ZrTe$_{2}$ (zirconium ditelluride) (No. 11) / PET-OMAD-S (machine-learned potential) / V/N 27.6 Å^3/atom
LiFeF4 (Cmmm), +0.8% uniaxial strain along [100] / hybrid DFT (HSE06) / magnetization M 0.00 Bohr magnetons per atom
RbCrS$_{2}$ (No. 160), under biaxial strain of +1% in the (10-10) plane / DFT (LDA) / V/N 20.2 Å^3/atom
ZrPdPt$_{7}$ (No. 42) / DFT (PBEsol) / V/N 15.4 Å^3/atom
Cs$_{2}$Na$_{2}$Mg$_{4}$As$_{3}$P (No. 107) / DFT (PBEsol) / enthalpy of formation -0.62 eV atom⁻¹
Sn$_{4}$Ge$_{7}$Si (No. 156), under biaxial strain of -3% in the (0001) plane / DFT (PBEsol) / lowest zone-center optical phonon frequency (negative if imaginary) 23.00 cm^-1
hcp aluminum (No. 194), [0001] axis strained uniaxially by +1.6% / SevenNet-0 (machine-learned potential) / V/N 16.5 Å^3/atom [lab value: unstrained Al (Fm-3m): volume 16.60 Å³/atom (diffraction)]
BaCaSe$_{2}$O$_{6}$ (No. 148) / DFT (PBEsol) / total (electronic + ionic) dielectric constant 11.7
HfSn$_{2}$S$_{5}$Se (No. 156), lattice parameters set to HfTi$_{2}$S$_{5}$Se values / HSE06+D3(BJ) / calculated energy gap 0.50 eV
stannite-type copper cadmium tin sulfide, [001] axis strained uniaxially by +2.4% / DFT (r2SCAN) / energy relative to the unstrained structure 1.676 meV/atom / uniaxial normal stress (compression negative) 1.089 GPa
NaGaGeSeS$_{3}$ (No. 1) / PET-OMat-S+D3(BJ) (machine-learned potential) / enthalpy of formation -0.74 eV atom⁻¹
KNa$_{2}$Au$_{3}$C$_{6}$ (No. 12) / PET-OMAD-S (machine-learned potential) / modulus of rigidity (Hill average) 21.53 GPa / Hill-averaged Young's modulus 55.65 GPa / maximum zone-centre phonon frequency ω$_{max}$ of the modelled cell 1980 cm^-1 / ΔE$_{mix}$ vs. P4/mmm NaAuC$_{2}$ and P4/mmm KAuC$_{2}$ 13.87 meV/atom / Hill-averaged Poisson ratio 0.292 / aggregate compressional wave velocity V$_{P}$ 3.751 km s⁻¹